crystal; symmetry; system; experiment; functional; remark; result
OsAl; Pm-3m; -; formation enthalpy -77 kJ/mol (powder, direct synthesis calorimetry); DFT (LDA); -; heat of formation -0.39 eV atom⁻¹
rhombohedral GaZnAg2Ca4; R-3m; (11-20)-oriented surface, 10.3 Å thick; -; hybrid DFT (HSE06); -; E_vac − E_F 3.04 eV
tetragonal SrRbSb; P4/nmm; (100)-oriented surface, 8.4 Å thick; -; DFT-PBEsol; -; VBM depth below vacuum 3.27 eV
rhombohedral CdCN2; R-3m; As incorporated on the Cd sublattice, site fraction 1/8; -; hybrid DFT (HSE06); doubtful; "cell spin magnetic moment 0.250 Bohr magnetons; largest local magnetic moment (spin contribution) 0.073 Bohr magnetons"
triclinic Sc6Y6ON11; P-1; closely spaced impurity pair; -; DFT-PBEsol; -; computed energy separation between the highest filled and lowest empty states 0.000 eV
Ni2YSb2; -; (100)-oriented film, roughly 9 angstroms thick, using the ordered phase's crystallographic axes, outermost nickel atoms replaced by iron; -; DFT-PBEsol; -; E_vac − E_F 4.21 eV
tetragonal Ni5Sc4Sr; P4/mmm; (110)-oriented surface, 6.8 Å thick; -; DFT (r2SCAN); -; "average nearest-neighbor distance ⟨d_NN⟩ 2.637 Å; z_max − z_min of the slab's atomic positions 5.897 Å; closest atom–atom distance 2.461 Å"
Ti4Zr2Co5Rh; I4/mmm; -; -; DFT-PBEsol; -; heat of formation -0.45 eV atom⁻¹
TiNi2Al; Fm-3m; Pb substituting for Al, 1 in 8; -; DFT (LDA); doubtful: it includes the strain energy of another functional's geometry; ΔE_sub 1.91 eV
trigonal In8Se7S; P3m1; neutral S antisite on the Se site (site 5 of 7), 48-site supercell; -; HSE06+D3(BJ); -; "computed maximum gap around the Fermi energy 1.169 eV; computed energy separation between the highest filled and lowest empty states 1.169 eV"
cubic Co2Ta; Fd-3m; Na incorporated on the Co sublattice, site fraction 1/16; -; DFT-PBEsol; -; "electronic density of states near the Fermi level (within about 0.4 eV) 1.356 states/eV per atom; cell spin magnetic moment 0.000 Bohr magnetons; largest local magnetic moment (spin contribution) 0.000 Bohr magnetons"
cubic perovskite MoBaO3; -; Ca incorporated on the Mo sublattice, site fraction 1/8; -; DFT (r2SCAN); -; electronic density of states near the Fermi level (within about 0.4 eV) 0.347 states/eV per atom
tetragonal ZnAu2Y3; P4/mmm; (110)-oriented surface, 5.0 Å thick; -; r2SCAN+SOC; -; specific surface energy 1.11 J/m^2
monoclinic Al7Co2Fe2; C2/m; -; -; hybrid DFT (HSE06); -; "electronic density of states near the Fermi level (within about 0.4 eV) 0.158 states/eV per atom; spin polarisation of the electronic states near the Fermi level 12.30 %; largest local magnetic moment (spin contribution) 2.369 Bohr magnetons"
PtNi3Si4; P21/m; (010) surface, 8.5 Å film; -; hybrid DFT (HSE06); doubtful: it includes the strain energy of another functional's geometry; specific surface energy 1.83 J/m^2
tetragonal SnHgAg2Te4; I-42m; Cd incorporated on the Hg sublattice, site fraction 1/4; -; DFT (LDA); doubtful: it includes the strain energy of another functional's geometry; ΔE_sub -0.37 eV